crystal, symmetry, system, method, result, experiment
Cu2OSe, C2, "P substituting for Se, 1 in 8", DFT-LDA, lattice constant a 4.412 Å; lattice constant b 4.406 Å; lattice constant c 5.756 Å; mean distance from the doped site to its 4 nearest neighbours 2.242 Å; change in volume per atom -1.195 %, -
Zn₆S₅Se, P3m1, "Sb-for-S substitution (site 3 of 5), 1 out of 20", GGA-PBE, lattice constant a 3.898 Å; lattice constant c 19.25 Å; mean distance from the doped site to its 4 nearest neighbours 2.571 Å; change in volume per atom 1.892 %, -
SnPS₃, R3̄, -, r2SCAN+rVV10, lattice constant a 6.582 Å; lattice constant c 19.16 Å, -
KO₃, I4/mcm, -, GGA-PBE, lattice constant a 8.835 Å; lattice constant c 7.157 Å, "a = 8.636, c = 7.141 Å (253 K, diffraction)"
MgCdS₂, P4/mmm, -, r2SCAN meta-GGA, lattice constant a 3.782 Å; lattice constant c 5.354 Å, -
RhCo, R3̄m, "Ni-for-Rh substitution, 1 out of 16", GGA-PBE, lattice constant a 2.634 Å; lattice constant c 12.71 Å; mean distance from the doped site to its 12 nearest neighbours 2.592 Å; change in volume per atom -0.864 %, -
Cd₃MnTe₄, Pmm2, "Sb-for-Te substitution (next to 3 Cd and 1 Mn), 1 out of 16", r2SCAN meta-GGA, lattice constant a 4.612 Å; lattice constant b 9.114 Å; lattice constant c 6.503 Å; mean distance from the doped site to its 4 nearest neighbours 2.767 Å; change in volume per atom -0.298 %, -
ZnSnAl₄O₈, C2/m, -, GGA-PBEsol, lattice constant a 10.09 Å; lattice constant b 6.018 Å; lattice constant c 5.810 Å; β of the conventional cell 122.8 °, -